monoclinic LaCu3AlTc3O12 in P21/m; r2SCAN+U; theoretical VBM–CBM gap: 0.63 eV
trigonal Cr3TiTe6 in P-31m; SCAN; heat of formation: -0.47 eV atom⁻¹
monoclinic Au2RuTe3 in C2/c, treated as non-magnetic; r2SCAN+rVV10; V/N: 22.7 A^3/atom
orthorhombic MoTcP2 in Pmn21; r²SCAN; mass density: 7.56 g/cm³; energy above the lowest-energy combination of other phases: 80 meV per atom; atomization energy per atom: 5.25 eV atom⁻¹; density of states at the Fermi energy: 0.75 per eV per atom
GdBi3O6 in C2/c; r2SCAN+rVV10; theoretical VBM–CBM gap: 2.53 eV
Y2Cu2O5 in I41/amd; r²SCAN; heat of formation: -2.22 eV atom⁻¹; vs measured: Y2Cu2O5 (Pna21): formation enthalpy = -2.545 eV/atom (powder, 298.15 K)
triclinic GeTaWS7 in P1; r2SCAN+rVV10; heat of formation: -0.72 eV atom⁻¹
orthorhombic Cs2HgS2 in Pbam; r2SCAN+rVV10; mass density: 4.86 g/cm³; energy above the lowest-energy combination of other phases: -57 meV per atom; atomization energy per atom: 2.74 eV atom⁻¹
tetragonal ScOsO4 in P-421m; r²SCAN; heat of formation: -2.26 eV atom⁻¹
SrB4O7 in Pnma; G0W0 from r2SCAN; theoretical Eg,dir − Eg (G0W0, no excitonic effects): 0.22 eV
hexagonal MgCr2C in P63/mmc; r²SCAN; rigidity modulus: 56 GPa; Young's modulus E: 140 GPa
orthorhombic K2SnTe3 in Cmce, (001) surface plane; r²SCAN; ionization energy: 5.48 eV
La2CuTiO6 in I-4m2; HSE; heat of formation: -2.86 eV atom⁻¹
tetragonal ordered LiGa0.75Al0.25Ge in P-4m2; GGA-PBEsol; bulk modulus B: 57 GPa
triclinic Cu2Ge2MoTe5 in P-1; r2SCAN+rVV10; V/N: 25.3 A^3/atom
Sn2MoTe5 in P-1; r2SCAN+rVV10; mass density: 6.39 g/cm³; energy above the lowest-energy combination of other phases: 156 meV per atom; atomization energy per atom: 3.29 eV atom⁻¹; density of states at the Fermi energy: 0.10 per eV per atom
Ca3Y7Co9RuC10 in P2; r²SCAN; maximum magnetic moment on an individual atom: 1.50 Bohr magnetons; μ0M: 0.00 T; absolute DOS spin polarization at EF: 0.00 %; lowest energy among non-FM spin configurations, referenced to FM: -47 meV per magnetic atom
triclinic Li4NbO5 in P1; HSE; theoretical direct gap Eg^dir: 5.37 eV
triclinic CuAuGeSe3 in P-1; r2SCAN+rVV10; heat of formation: -0.17 eV atom⁻¹
orthorhombic TiVO4 in C2221; a test of r2SCAN+U's magnetic order (no splitting calculated) (remark: not an altermagnet); average altermagnetic spin splitting (HSE06): 0.000 eV
monoclinic Lu3RhO6 in P21/c, (012) surface plane; r2SCAN+rVV10 (remark: may be polar); surface energy: 1.98 J m-2
CoSO4 in Pnma; r2SCANh; maximum magnetic moment on an individual atom: 2.60 Bohr magnetons; μ0M: 0.00 T; lowest energy among non-FM spin configurations, referenced to FM: -7 meV per magnetic atom; vs measured: ordered moment = 3.22 μB (for Co, 4.2 K, neutron diffraction)
Sc2NbO5 in C2/m; r²SCAN; mass density: 4.15 g/cm³; energy above the lowest-energy combination of other phases: 101 meV per atom; atomization energy per atom: 6.97 eV atom⁻¹
orthorhombic K2Te in Fddd; r²SCAN; mass density: 3.02 g/cm³; atomization energy per atom: 2.41 eV atom⁻¹; vs measured: K2Te (Fm-3m): density = 2.5 g/cm³, cohesive energy = 2.52 eV per atom (heats of formation)
orthorhombic Sr2YMnO5 in Cmcm; r2SCAN+U; V/N: 15.1 A^3/atom
monoclinic Y5Sb3O14 in P21/m, treated as non-magnetic; r²SCAN; mass density: 5.72 g/cm³; atomization energy per atom: 6.03 eV atom⁻¹
triclinic Ag2ScRuO5 in P-1; r²SCAN; maximum magnetic moment on an individual atom: 1.41 Bohr magnetons; μ0M: 0.00 T; lowest energy among non-FM spin configurations, referenced to FM: -58 meV per magnetic atom
trigonal Sr3Nb2CS4 in P312; r²SCAN; mass density: 4.51 g/cm³; energy above the lowest-energy combination of other phases: 123 meV per atom; atomization energy per atom: 5.51 eV atom⁻¹; density of states at the Fermi energy: 0.17 per eV per atom
Cu6B12O25 in P1; r2SCAN+U; heat of formation: -2.07 eV atom⁻¹
tetragonal TaW2Ge in P42/n; r²SCAN; magnetic moment: 0.00 μB per atom
orthorhombic MoReC in Pna21; r²SCAN; bulk modulus B: 343 GPa
tetragonal MgGeBi2 in I-42d, (103) surface plane; r2SCAN+rVV10; surface energy: 0.52 J m-2